DFT results

Task: estimate the HSE06 result for cesium incorporated on the potassium sublattice (next to 4 Bi, 1 K and 6 Na) in ordered K1.5Na1.5Bi (No. 156) (substituted fraction x = 1/12).
Answer: theoretical widest gap near the Fermi level 0.305 eV and theoretical gap between filled and empty levels 0.305 eV

Q: What does DD-RSH-CAM give for Mg2SnSiN4 (P2221)?
A: The theoretical widest gap near the Fermi level is 3.947 eV and the theoretical gap between filled and empty levels is 3.947 eV.

Task: estimate the HSE06 result for a neutral tin-on-lead antisite defect (site 1 of 2) in Pb3CdSn2S6 (No. 2) (supercell size: 36 atoms).
Answer: theoretical widest gap near the Fermi level 0.702 eV and theoretical gap between filled and empty levels 0.702 eV

Task: estimate the PBEsol+U result for a neutral copper interstitial in Li4Sr3Si2N6 (No. 12) (supercell size: 45 atoms).
Answer: theoretical widest gap near the Fermi level 2.050 eV and theoretical gap between filled and empty levels 0.000 eV

Q: What does GW (G0W0@r²SCAN) give for a neutral O vacancy in KMnCO3F (P-6c2) (42-atom cell) (remark: not the ground state)?
A: The theoretical widest gap near the Fermi level is 4.877 eV and the theoretical gap between filled and empty levels is 4.877 eV.

Task: estimate the HSE06 result for arsenic incorporated on the oxygen sublattice in zircon-type GdVO4 (substituted fraction x = 1/24) (remark: doubtful).
Answer: theoretical widest gap near the Fermi level 1.298 eV

Task: estimate the MS-PBEl result for a neutral vacant oxygen site (next to 3 Ca and 3 V) in Ca2VO3 (No. 12) (supercell size: 48 atoms).
Answer: theoretical widest gap near the Fermi level 1.474 eV and theoretical gap between filled and empty levels 1.474 eV

Q: What does HSE06 give for antimony incorporated on the zinc sublattice (site 3 of 3) in CdZn6S7 (No. 5) (substituted fraction x = 1/12) (remark: doubtful: the run may have ended in a false, metastable or unconverged electronic or spin state)?
A: The theoretical widest gap near the Fermi level is 1.223 eV, the theoretical gap between filled and empty levels is 0.000 eV, the net spin moment of the cell is 0.000 μB and the largest spin moment on one atom is 0.000 μB.

Task: estimate the HSE06 result for ZnInNO (No. 26).
Answer: theoretical widest gap near the Fermi level 1.101 eV and theoretical gap between filled and empty levels 1.101 eV

Q: What does HSE06 give for Sr substituting for K (18-fold site) in K2PdO2 (Cmc21) (1 in 12)?
A: The theoretical widest gap near the Fermi level is 1.562 eV, the theoretical gap between filled and empty levels is 0.934 eV, the net spin moment of the cell is 1 μB and the largest spin moment on one atom is 0.388 μB.

Task: estimate the DD-RSH-CAM result for Sb substituting for Mg in Mg2PN3 (Cmc21) (25% Sb).
Answer: theoretical widest gap near the Fermi level 1.462 eV, theoretical gap between filled and empty levels 1.462 eV, net spin moment of the cell 1 μB and largest spin moment on one atom 0.181 μB
In the lab, undoped Mg2PN3 (Cmc21) shows an optical gap of 5.0 eV (at an unstated temperature, by diffuse reflectance spectroscopy).

Q: What does DD-RSH-CAM give for a neutral vacant gallium site (site 2 of 3) in Ga2AlN3 (No. 115) (supercell size: 48 atoms)?
A: The theoretical widest gap near the Fermi level is 1.164 eV, the theoretical gap between filled and empty levels is 0.000 eV, the net spin moment of the cell is 1 μB and the largest spin moment on one atom is 0.223 μB.
In experiments on Ga2AlN3 (alloy, P63mc), the band gap is 4.09 eV (film, photoluminescence peak).